{"formula": "ordered Ge0.25Si0.75O2", "sg": "No. 5", "xc": "HSE06@PBE", "computed minimum vertical band gap [eV]": 6.932}
{"formula": "Fe2IrNi", "sg": "P2/m", "xc": "DFT-LDA", "remark": "not the ground state", "DOS near E_F (about ±0.2 eV) [states/eV per atom]": 1.408, "average band velocity magnitude at E_F [10⁵ m/s]": 2.527, "spin polarisation of the electronic states near the Fermi level [%]": 10.31, "maximum local spin moment [Bohr magnetons]": 2.213}
{"formula": "Si4CSn3", "sg": "No. 6", "xc": "TPSS", "DOS near E_F (about ±0.2 eV) [states/eV per atom]": 0.205}
{"formula": "ordered Hg0.4Zn0.6S0.4Se0.6", "sg": "No. 160", "xc": "HSEsol", "computed VBM–CBM gap [eV]": 0.69}
{"formula": "CaMg2Sb2", "sg": "No. 164", "xc": "r²SCAN+D4", "c13 [GPa]": 22.30, "c33 [GPa]": 76.60, "c44 [GPa]": 31.68, "VRH Poisson's ratio": 0.223, "longitudinal wave velocity of the polycrystalline aggregate [km s⁻¹]": 4.655, "isotropic aggregate V_S [km s⁻¹]": 2.780, "measured": "longitudinal speed of sound = 4.33 km/s (polycrystal), transverse speed of sound = 2.716 km/s (polycrystal)"}
{"formula": "YSc3InN5", "sg": "I4mm", "xc": "B3LYP", "computed minimum vertical band gap [eV]": 1.659}
{"formula": "zinc-blende AlSb", "xc": "PET-MAD-S 1.6+D3(BJ) (machine-learned potential)", "volume [A^3/atom]": 29.1, "measured": "volume = 28.86 Å³/atom (diffraction)"}
{"formula": "Cu5FeO4", "sg": "No. 41", "xc": "DFT (r2SCAN)", "maximum local spin moment [Bohr magnetons]": 3.880}
{"formula": "SiS2", "sg": "No. 194", "xc": "PBE+D3(BJ)", "DOS near E_F (about ±0.2 eV) [states/eV per atom]": 0.136, "total-energy difference E − E_Ibam [meV/atom]": 479.9}
{"formula": "ordered Sn0.5Ge0.25Si0.25", "sg": "No. 115", "case": "(001)-plane biaxial strain: +0.5%", "xc": "r²SCAN+rVV10", "volume [A^3/atom]": 27.9}
{"formula": "Ti3MoCN", "sg": "No. 44", "case": "uniaxially strained by -3% along [010]", "xc": "AM05", "computed VBM–CBM gap [eV]": 0.00}
{"formula": "MgBe4Au3", "sg": "R3", "xc": "MACE-MPA-0 (machine-learned potential)", "lowest optical phonon frequency at Γ (imaginary shown as negative) [cm^-1]": 64.04}
{"formula": "ordered Cd2PbS1.5Se1.5", "sg": "No. 156", "xc": "DFT (r2SCAN)", "E_f [eV atom⁻¹]": -0.64}
{"formula": "Sc2InGaSe6", "sg": "R3", "case": "-2% biaxial strain in the (0001) plane", "xc": "GLLB-SC", "computed minimum vertical band gap [eV]": 1.148}
{"formula": "VCrMo4N6", "sg": "P3m1", "xc": "DFT (PBE)", "volume [A^3/atom]": 9.5}
{"formula": "ordered Hg0.5Zn0.5Te", "sg": "No. 160", "case": "under biaxial strain of +2.4% in the (0001) plane, other dimensions fixed", "xc": "DFT (PBE)", "lowest optical phonon frequency at Γ (imaginary shown as negative) [cm^-1]": 45.78}
{"formula": "ordered MoSe1.5Te0.5", "sg": "No. 44", "xc": "r²SCAN+D3(BJ)", "m_e* [m_0]": 0.70}
{"formula": "Si2GeN4", "sg": "P21/m", "case": "+2% uniaxial strain along [010], other dimensions held", "xc": "PET-OMAD-S+D3(BJ) (machine-learned potential)", "energy relative to the unstrained structure [meV/atom]": 6.341, "uniaxial stress (tension positive) [GPa]": 9.089}
{"formula": "EuMgF4", "sg": "No. 63", "xc": "PBE+U", "E_f [eV atom⁻¹]": -3.95}
{"formula": "L12 HfRh3", "case": "(001)-plane biaxial strain: -1.2%", "xc": "SevenNet-l3i5 (machine-learned potential)", "remark": "without LO-TO splitting", "highest Γ-point phonon frequency [cm^-1]": 194}
{"formula": "Co3Pd2Ni3", "sg": "No. 6", "xc": "r²SCAN+rVV10", "DOS near E_F (about ±0.2 eV) [states/eV per atom]": 1.000, "spin polarisation of the electronic states near the Fermi level [%]": -71.62, "maximum local spin moment [Bohr magnetons]": 2.082}
{"formula": "AsTe", "sg": "Fm-3m", "xc": "PBE+D3", "remark": "without LO-TO splitting", "highest Γ-point phonon frequency [cm^-1]": 141}
{"formula": "CaCd2P2", "sg": "P-3m1", "case": "on the lattice of CaCd2As2", "xc": "PET-OMAD-S (machine-learned potential)", "lowest optical phonon frequency at Γ (imaginary shown as negative) [cm^-1]": 67.64}
{"formula": "In3Cu5O4", "sg": "No. 12", "case": "under 5 GPa", "xc": "DFT (r2SCAN)", "DOS near E_F (about ±0.4 eV) [states/eV per atom]": 0.124}
{"formula": "Ti3C2F", "sg": "No. 115", "xc": "DFT (PBE)", "E_f [eV atom⁻¹]": -0.89}
{"formula": "WSnTe4", "sg": "No. 187", "xc": "LAK", "DOS near E_F (about ±0.2 eV) [states/eV per atom]": 0.315}
{"formula": "ordered WS0.25Se1.75", "sg": "No. 156", "case": "(0001)-plane biaxial strain: +0.8%", "xc": "rev-vdW-DF2", "out-of-plane strain normal to (0001) [%]": -0.364}
{"formula": "VTaO4", "sg": "No. 109", "case": "(001)-plane biaxial strain: +1%", "xc": "DFT (PBEsol)", "DOS near E_F (about ±0.4 eV) [states/eV per atom]": 0.352, "spin polarisation of the electronic states near the Fermi level [%]": 91.51, "maximum local spin moment [Bohr magnetons]": 1.730, "energy relative to the unstrained structure [meV/atom]": 2.486, "mean biaxial stress (tension positive) [GPa]": 3.977}
{"formula": "Sn2PbSi", "sg": "No. 115", "case": "at the lattice parameters of Sn2GeSi", "xc": "PET-MAD-S 1.6 (machine-learned potential)", "remark": "without LO-TO splitting", "highest Γ-point phonon frequency [cm^-1]": 378}
{"formula": "Mg2ZnO3", "sg": "No. 139", "case": "(001)-plane biaxial strain: +1.5%", "xc": "DFT (PBEsol)", "lowest optical phonon frequency at Γ (imaginary shown as negative) [cm^-1]": 153.6, "mean high-frequency relative permittivity": 3.873, "static refractive index n(0) averaged over directions": 1.968, "refractive index difference n_e − n_o": -0.043}
{"formula": "NbWAl10", "sg": "No. 148", "xc": "PET-OMat-S (machine-learned potential)", "volume [A^3/atom]": 15.9}
{"formula": "B4N3P", "sg": "No. 44", "xc": "PET-OMAD-S+D3(BJ) (machine-learned potential)", "E_f [eV atom⁻¹]": -0.55}